Computed values

According to HSE06 hybrid DFT, Zr$_{Lu}$ in GaLuO$_3$ (#156) (with 25% zirconium and -3.6% equibiaxial strain parallel to (0001) in the ordered crystal's frame) (remark: doubtful) has a net spin moment of the cell of 0.500 μB and a largest spin moment on one atom of 0.054 μB.
According to MACE-MPA-0 (machine-learned potential), HfMgO$_3$ (#12) has an elastic Debye temperature of 403.6 K.
At the r2SCAN meta-GGA level, ordered In$_{0.5}$Al$_{0.5}$P$_{0.5}$Sb$_{0.5}$ (#156) shows a calculated smallest direct gap of 0.318 eV.
At the MACE-MPA-0 (machine-learned potential) level, Li8Ag4BiSb3 (P-43m) shows a highest zone-centre vibration of the computed cell of 311.7 cm⁻¹.
At the revTPSS level, a neutral Al-on-In antisite (site 2 of 2) in In2GaAlS6 (R3) (30-atom cell) (remark: doubtful) shows a calculated widest gap near the Fermi level of 1.304 eV and a calculated gap between filled and empty levels of 1.304 eV.
At the r2SCAN meta-GGA level, the (001) surface of GaAl2As3 (Immm) (22.4 Å film) (remark: doubtful: it includes the strain energy of another functional's geometry) shows a surface energy of 0.76 J/m².
At the DFT-LDA level, Al$_2$AgCo (#123) shows a net moment of 0.13 μB per atom.
According to DFT (PBE), Cl$_{Te}$ (next to 1 Cd and 3 Mg) in ordered Cd$_{0.5}$Mg$_{0.5}$Te (#156) (substitution level 1/18) has a substitution energy of 0.18 eV.
According to DFT (PBEsol), neutral Ga$_{Sb}$ in ordered In$_{0.5}$Ga$_{0.5}$As$_{0.5}$Sb$_{0.5}$ (#156) (relative to the pure elements, supercell of 36 atoms) has a defect formation energy of 1.12 eV.
Experiment gives TiO2 (C2/m) a = 12.197, b = 3.754, c = 6.535 Å (on the paper's own axes). At the DFT (PBE) level, TiO$_2$(B) shows a lattice constant a of 12.27 Å, a lattice constant b of 3.755 Å, a lattice constant c of 6.625 Å and a β of the conventional cell of 107.0 °.
At the DFT-LDA level, EuCuAs (P63/mmc) (remark: doubtful) shows a density of states within about 0.4 eV of the Fermi level of 1.253 states/eV per atom and a spin polarisation near the Fermi level of 76.13 %.
According to PBE+D3(BJ), an isolated sheet of ordered W$_{0.5}$Mo$_{0.5}$SSe (#8) (1 layer thick) has a mean electron mass of 0.49 electron masses.
According to DFT (PBEsol), Mg$_{Si}$ (next to 1 Ge and 3 Si) in ordered Ge$_{0.4}$Si$_{0.6}$ (#8) (substitution level 1/18) has a lattice constant a of 6.795 Å, a lattice constant b of 19.71 Å, a lattice constant c of 3.944 Å, a mean distance from the doped site to its 4 nearest neighbours of 2.559 Å and a change in volume per atom of 1.790 %.
Experimentally, SiO2 (amorphous) has an electron affinity of 0.9 eV (298 K). According to PBE+D3, the (100) face of SiO$_2$ (#141) (film 3.5 angstroms in thickness) has an electron affinity of 3.06 eV.
According to DFT (PBE), a thin film exposing the (010) face of CrAs (thickness ≈ 7 Å) has a work function of 4.76 eV.
At the r²SCAN+rVV10 level, neutral V$_{S}$ (site 4 of 5) in a sheet of Hf$_3$S$_5$Te (relative to the pure elements, supercell of 27 atoms) (remark: doubtful: it includes the strain energy of another functional's geometry) shows a defect formation energy of 4.64 eV.